Simulation summary

orthorhombic PdSn$_4$ in #68 by r²SCAN -> lattice constant a 6.467 Å, lattice constant b 11.61 Å, lattice constant c 6.447 Å, density 7.978 g/cm³, mean distance to the nearest neighbour 2.805 Å, shortest distance between two atoms 2.805 Å [experiment: a = 6.442, b = 11.445, c = 6.389 Å (on the paper's own axes)]
rhombohedral SnZnSSe in #160 by rev-vdW-DF2 -> formation energy -0.51 eV/atom
(10-10)-oriented hexagonal close-packed Ag surface, 9.9 Å film by PBE -> work function 4.40 eV [experiment: Ag (phase not stated): work function 4.26 eV (relatively uncertain value, photoemission)]
rhombohedral BiSbSe$_2$Te in #160 by HSE06@PBE -> computed smallest direct gap 0.965 eV [experiment: BiSbSe2Te (alloy, R-3m): band gap 0.16 eV (300 K, onset of infrared transmittance)]
Co2Cu in I4/mmm, (100) surface, 3.8 Å film by SevenNet-l3i5 (machine-learned potential) -> surface energy 2.18 J/m2
B20 CoGe in P213, neutral Co vacancy, 32-atom cell by PBEsol (remark: doubtful: the result may have an error that comes from the set-up or the analysis) -> mean outward shift of the defect site's first shell of neighbours -0.037 Å
TiNbO4 in P-421m, (100) surface, 4.8 Å film by r²SCAN (remark: doubtful: it includes the strain energy of another functional's geometry) -> surface energy 1.08 J/m2
(1 0 0)-oriented monoclinic Ti$_2$SiGe surface in #12, 11.1 Å film by PBEsol (remark: doubtful: it includes the strain energy of another functional's geometry) -> surface energy 1.25 J/m2